* P, sheet, -0.8% biaxial strain in its plane: vdW-DF-C09 (remark: without LO-TO splitting) highest Γ-point phonon frequency 471 cm-1
* Al-Cu compound AlCu (space group P6̄m2): PBEsol+D3(BJ)-ATM (remark: without LO-TO splitting) highest Γ-point phonon frequency 333 cm-1
* h-BN, (0001) biaxial strain, ε = +2%: rev-vdW-DF2 (remark: without LO-TO splitting) highest Γ-point phonon frequency 1239 cm-1 [experiment: unstrained BN (hexagonal, P63/mmc): highest zone-centre phonon 1370 cm⁻¹ (Lorentz oscillator parameters from literature infrared data)]
* CdScGaC₂ (cadmium scandium gallium carbide) (space group P4̄m2): SevenNet-0 (machine-learned potential) (remark: without LO-TO splitting) highest Γ-point phonon frequency 529 cm-1
* Cd3SeTe2 (space group P3m1): PET-MAD-S 1.6 (machine-learned potential) (remark: without LO-TO splitting) highest Γ-point phonon frequency 175 cm-1
* MoS₂ (molybdenum sulfide), two-dimensional structure, biaxially strained in plane by +1%: non-SCC DFTB+LJ (tight binding) (remark: without LO-TO splitting) highest Γ-point phonon frequency 718 cm-1
* Ta₅VN₆ (tantalum vanadium nitride) (space group P6̄): PET-MAD-S 1.6 (machine-learned potential) (remark: without LO-TO splitting) highest Γ-point phonon frequency 742 cm-1
* PbFCl (space group F4̄3m): LDA (remark: without LO-TO splitting) highest Γ-point phonon frequency 211 cm-1
* double perovskite Cs₂CuBiCl₆, at a pressure of 4 GPa: SevenNet-l3i5 (machine-learned potential) (remark: without LO-TO splitting) highest Γ-point phonon frequency 300 cm-1
* Ga-Pt compound GaPt₇ (space group Fm3̄m): MACE-MPA-0 (machine-learned potential) (remark: without LO-TO splitting) highest Γ-point phonon frequency 193 cm-1
* WMoO6 (space group P21/m): MACE-MPA-0 (machine-learned potential) (remark: without LO-TO splitting) highest Γ-point phonon frequency 981 cm-1
* cubic SrTiO₃, [111] axis strained uniaxially by +1.5%: rev-vdW-DF2 (remark: without LO-TO splitting) highest Γ-point phonon frequency 509 cm-1 [experiment: unstrained SrTiO3 (cubic perovskite, Pm-3m): highest zone-centre phonon 544 cm⁻¹ (single crystal, 300 K, infrared ellipsometry)]